compound; space group; case; theory; remark; result; observed
ZrSSe; P3m1, #156; -; rVV10; -; "lattice parameter a 3.761 angstrom; c-axis length 6.012 angstrom; crystal density 4.561 g/cm3; mean nearest-neighbour distance 2.632 angstrom"; -
Fe3AlSi; Pm-3m; -; PET-OMat-S (machine-learned potential); -; average volume per atom 14.3 Å3/atom; -
CuGaSe2; P-4m2; -; PBE; -; average volume per atom 23.4 Å3/atom; CuGaSe2 (I-42d): volume = 21.76 Å³/atom (293 K, diffraction)
Cd3InScO6; R3m, #160; at p = 10 GPa; PBEsol; -; "lattice parameter a 3.432 angstrom; c-axis length 44.08 angstrom; crystal density 6.570 g/cm3; mean nearest-neighbour distance 2.100 angstrom; average distance from the Sc site to its 6 nearest neighbors 2.170 angstrom"; -
CoPtNi2Si4; Pm, #6; (010) plane strained biaxially by +1%; PBE; -; "maximum first-shell Co–neighbour separation r_max 2.836 angstrom; strain perpendicular to the (010) plane -1.381 %"; -
CdMg6Se2Te5; R3m, #160; -; PBE; -; "crystal density 3.854 g/cm3; mean nearest-neighbour distance 2.725 angstrom; lattice parameter a 4.510 angstrom; c-axis length 77.35 angstrom; average distance from the Mg site to its 4 nearest neighbors 2.754 angstrom"; -
BaCa4Si3; P4/mmm, #123; -; PBE; -; K0 37 GPa; -
Sr2HfSnO6; Fm-3m; -; B3LYP; -; calculated band gap Eg 6.16 eV; -
FePt; Pm-3m, #221; at the lattice parameters of FeCo; MACE-MPA-0 (machine-learned potential); without LO-TO splitting; highest-frequency Γ mode without LO–TO splitting 293 cm⁻¹; -
PtCo3GeSi3; Pm, #6; -; PBE; doubtful: it includes the strain energy of another functional's geometry; formation energy from the elements -0.46 eV/atom; -
LiAu; R-3m; -; PBE; -; "crystal density 10.43 g/cm3; mean nearest-neighbour distance 2.743 angstrom; lattice parameter a 2.955 angstrom; c-axis length 12.88 angstrom; smallest separation between any gold atom and another atom 2.743 angstrom"; -
HgBa2CoO4; P4/mmm, #123; -; RPBE+U; -; "mean density of states in a window of roughly ±0.2 eV centred on EF 0.219 states/eV per atom; near-EF spin polarization -29.22 %; largest single-site spin moment (m_max) 2.513 Bohr magnetons"; -
Hf3Co3Ge2Si; P-62m, #189; -; r2SCAN; doubtful: it includes the strain energy of another functional's geometry; formation energy from the elements -0.66 eV/atom; -
Ba3SrTa2O9; P-3m1; -; MACE-MPA-0 (machine-learned potential); -; average volume per atom 16.1 Å3/atom; Ba3SrTa2O9 (P63/mmc): volume = 16.34 Å³/atom (diffraction)
CaScFe4; F-43m; -; rev-vdW-DF2; -; "mean density of states in a window of roughly ±0.2 eV centred on EF 0.857 states/eV per atom; near-EF spin polarization -20.58 %; largest single-site spin moment (m_max) 1.544 Bohr magnetons"; -
W2MoSe9; Cmmm, #65; -; PBEsol; -; formation energy from the elements 0.18 eV/atom; -
Pb2Hg2SeTe3; Pm, #6; -; SevenNet-0 (machine-learned potential); -; K0 30 GPa; -
MgZn2O3; P3m1, #156; P3m1 configuration, 17% heteroatomic pairs; PBEsol; -; E_rel (reference: P3m1 ordering, 33% unlike pairs) 2.445 meV/atom; -
Be3CdO4; Pm, #6; -; PBEsol; -; formation energy from the elements -2.18 eV/atom; -
CdHg3STe3; Pmm2; -; PBE; -; maximum first-shell Te–neighbour separation r_max 2.898 angstrom; -
Pd2CoNiO4; P2/m, #10; uniaxial strain ∥ [001]: -4.5%; PET-OMat-S (machine-learned potential); -; "energy relative to the unstrained structure 21.44 meV/atom; tension-positive uniaxial stress -12.43 GPa"; -
Bi2Br3I3; -; sheet, uniaxial strain of +2.4% in the sheet plane, transverse to the shortest primitive vector; PBE; doubtful; EA 4.12 eV; -
Mg2NiF6; P42/mnm; -; PBE+U; -; net magnetic moment μ 0.22 μ_B/atom; -
Si7C; C2/m, #12; (001) biaxial strain, ε∥ = +2.25%, ε⊥ = 0; Tersoff (force field); -; "energy relative to the unstrained structure 13.49 meV/atom; average in-plane stress (tensile positive) 5.372 GPa"; -
2H-ScCuO2; -; (0001) plane strained biaxially by -0.8%; rigid-ion Morse (force field); -; average volume per atom 12.6 Å3/atom; unstrained ScCuO2 (P63/mmc): volume = 12.79 Å³/atom (250 K, diffraction)
Li4MoFe3P4; Amm2, #38; (100) plane strained biaxially by -2%; LDA; -; "mean density of states in a window of roughly ±0.4 eV centred on EF 0.599 states/eV per atom; near-EF spin polarization -23.47 %; largest single-site spin moment (m_max) 0.934 Bohr magnetons"; -
Ag3Au3Sn2; Pm, #6; -; PBEsol; -; formation energy from the elements -0.09 eV/atom; -
CaPrV2O6; Pmn2_1, #31; -; PBE+U; -; formation energy from the elements -3.06 eV/atom; -
Pt5PdGe2Si; Amm2, #38; at p = 6 GPa; r²SCAN+rVV10; -; mean density of states in a window of roughly ±0.2 eV centred on EF 0.204 states/eV per atom; -
Si3H; -; sheet, biaxial in-plane strain ε = -1%; LDA; -; VBM depth below vacuum 4.61 eV; -
La2Ru6InSi3; Pmm2; +3% uniaxial strain along [001]; MACE-MPA-0 (machine-learned potential); doubtful: it relaxed to a cell whose proportions differ from the given one's by over 8%; "energy relative to the unstrained structure 2.437 meV/atom; tension-positive uniaxial stress 1.496 GPa"; -
TiIr2NbO8; Imm2, #44; -; PBEsol; -; average volume per atom 10.9 Å3/atom; -